hexagonal Zn-Pd-In compound ZnPd2In (P63/mmc) | PET-OMat-S (machine-learned potential) | volume: 18 Å³ per atom
hexagonal Sc-Ru-Ga-Zn compound Sc3RuGa2Zn3 (P-62m) | r2SCAN | elastic tensor component C33: 126.5 GPa | elastic tensor component C44: 53.60 GPa | Voigt-Reuss-Hill Poisson ratio ν_VRH: 0.340 | aggregate compressional wave velocity VP: 4.830 km/s | speed of sound (shear waves, polycrystal): 2.380 km/s | θD^el: 307.8 K
Ba5P2OSe (P4/mmm) | PBEsol | heat of formation: -1.5 eV/atom
tetragonal Pt-Ni-Al compound PtNi2Al3 (P4/mmm) | LAK (remark: doubtful: it includes the strain energy of another functional's geometry) | heat of formation: -0.7 eV/atom
B20 RuGe | MS2 | calculated smallest direct gap: 0.348 eV [experimental value: band gap = 0.15 eV (B20 cubic, ceramic, electrical resistivity)]
tetragonal gallium aluminum arsenide Ga3Al2As5 (I-4m2) | TPSS | calculated band gap: 1.0 eV [experimental value: Al0.40Ga0.60As (alloy, F-43m): band gap = 1.92 eV (film, 296 K, band-edge photoluminescence peak energy, composition by AES)]
rhombohedral magnesium zirconium titanium oxide Mg2ZrTiO6 (R3), +2.4% biaxial strain in the (11-20) plane, other dimensions held | r2SCAN | average nearest-neighbour interatomic distance: 1.980 Å | shortest bond length from O to its first coordination sphere: 1.879 Å | longest O–neighbour distance in the first coordination sphere: 2.280 Å
monoclinic magnesium indium tin arsenide MgIn2SnAs4 (C2) | HSE06 | calculated band gap: 0.8 eV
tetragonal Mn-Fe-Pt-Ni compound MnFe4Pt4Ni (P4mm) | PET-OMat-S (machine-learned potential) (remark: without LO-TO splitting) | maximum zone-center phonon frequency (no LO-TO splitting): 255 cm-1
rhombohedral Ba-Ca-Rh-Cu compound BaCa3Rh6Cu2 (R3m) | PBEsol | calculated band gap: 0.0 eV
tetragonal Ti-Fe-Cu compound Ti4FeCu3 (P4/mmm) | PBEsol | speed of sound (shear waves, polycrystal): 2.391 km/s | θD^el: 337.0 K
monoclinic Mn-Ir compound MnIr2 (C2/m) | PBEsol (remark: not the ground state; doubtful; without LO-TO splitting) | maximum zone-center phonon frequency (no LO-TO splitting): 290 cm-1
Mn2PtNi9 (P4/mmm) | MACE-MPA-0 (machine-learned potential) (remark: without LO-TO splitting) | maximum zone-center phonon frequency (no LO-TO splitting): 254 cm-1
orthorhombic cesium niobium oxide Cs3NbO4 (Imm2) | HSE06 | calculated band gap: 4.8 eV
rhombohedral Co-Ga-Al compound Co3Ga2Al2 (R-3m) | r2SCAN | unit-cell parameter a: 3.995 Å | c lattice constant: 19.25 Å | mass density: 6.929 g/cm³ | average nearest-neighbour interatomic distance: 2.415 Å
cubic Ti-Mn-Co compound TiMnCo4 (F-43m), +1.5% biaxial strain in the (001) plane | AM05 | electronic DOS in a window of about ±0.2 eV centered on the Fermi energy: 1.183 states/eV per atom | near-EF spin polarization: -42.48 % | maximum local spin moment: 3.219 Bohr magnetons
monoclinic Zn3Sr3SeTeS4 (C2) | BEEF-vdW | hole effective mass (harmonic mean over directions): 0.610 m0
monoclinic CdCs2AsH (P21/m) | r2SCAN | strong-absorption onset (α = 10 μm⁻¹): 2.044 eV | reflectance R at λ = 589 nm: 29.65 % | refractive index n (λ = 589 nm): 3.257 | Im(ñ) at 589 nm: 0.632 | refractive index n (λ = 193 nm): 1.193 | Im(ñ) at 193 nm: 1.298
tetragonal calcium iridium oxide Ca2IrO4 (I4/mmm) | r2SCAN | volume: 13 Å³ per atom [experimental value: Ca2IrO4 (P-62m): volume = 11.70 Å³/atom (diffraction)]
tetragonal Ge4SSeTe2 (P4/mmm) | HLE17 | calculated band gap: 0.2 eV
monoclinic WOCl2 (C2/m) | r²SCAN+rVV10 | volume: 19 Å³ per atom
tetragonal Pt-Pd-Zn-Ga compound PtPdZnGa (P4mm) | r2SCAN | mass density: 12.66 g/cm³ | average nearest-neighbour interatomic distance: 2.662 Å | unit-cell parameter a: 2.845 Å | c lattice constant: 7.080 Å | average Zn-site bond length (12 nearest neighbors): 2.752 Å
Zr2Ag2Tl3Sn (Fmmm) | vdW-DF-cx (remark: doubtful: it includes the strain energy of another functional's geometry) | heat of formation: -0.1 eV/atom
triclinic C22H10Cl4N2 (P-1), at 1.5 GPa | HSE06+D3 | unit-cell parameter a: 7.038 Å | b-axis length: 8.399 Å | c lattice constant: 8.566 Å | mass density: 1.712 g/cm³ | average nearest-neighbour interatomic distance: 1.235 Å | shortest bond length from C to its first coordination sphere: 1.081 Å